Calculated properties

With r²SCAN, we obtain for K4Be3O5 (space group C2/c) a volume per atom of 15 Å³ per atom.

Calculations on Ag₂CdGeTe₃Se (space group No. 1) with r2SCAN+rVV10 yield a volume per atom of 30 Å³ per atom.

With HSE06+D3, we obtain for stannite Cu2CdSiTe4 (space group I-42m) a volume per atom of 27 Å³ per atom.

Calculations on Sc₅Rh₄Ag (space group No. 123) with r²SCAN yield a volume per atom of 17 Å³ per atom.

With HSE06, we obtain for kyawthuite (BiSbO4) (space group C2/c) a volume per atom of 13 Å³ per atom. As measured, BiSbO4 (C2/c) has a volume of 12.86 Å³/atom (293 K, diffraction).

With r2SCAN+rVV10, we obtain for 2H-AgGaO₂ (space group No. 194) a volume per atom of 12 Å³ per atom. When AgGaO2 (Pna21) is measured, the volume is 13.59 Å³/atom (293 K, diffraction).

With r2SCANh, we obtain for Sc₂InS₄ (space group No. 12) a volume per atom of 23 Å³ per atom.

Calculations on Zr₃CTe (space group No. 63) with r²SCAN yield a volume per atom of 19 Å³ per atom.

With r2SCAN+rVV10, we obtain for KV₅Se₈ (space group No. 8) a volume per atom of 21 Å³ per atom.

Calculations on Cs₂AgNbS₄ (space group No. 70) with r²SCAN yield a volume per atom of 33 Å³ per atom. In the lab, Cs2AgNbS4 (Fddd) shows a volume of 32.21 Å³/atom (diffraction).

Calculations on Ag₃PSe₄ (space group No. 31) with r²SCAN yield a volume per atom of 24 Å³ per atom.

With r2SCAN+rVV10, we obtain for Y₂P₄O₁₃ (space group No. 15) a volume per atom of 13 Å³ per atom. In the lab, Y2P4O13 (C2221) shows a volume of 13.56 Å³/atom (diffraction).

With r2SCAN+rVV10, we obtain for SmBr₃ (space group No. 63) (NSP calculation) a volume per atom of 29 Å³ per atom.

With r²SCAN, we obtain for MgAg3Al (space group P21/c) a volume per atom of 17 Å³ per atom.

With r²SCAN, we obtain for CaCd₃O₄ (space group No. 65) a volume per atom of 13 Å³ per atom.

Calculations on Au₈Sn₃ (space group No. 2) with r²SCAN yield a volume per atom of 21 Å³ per atom.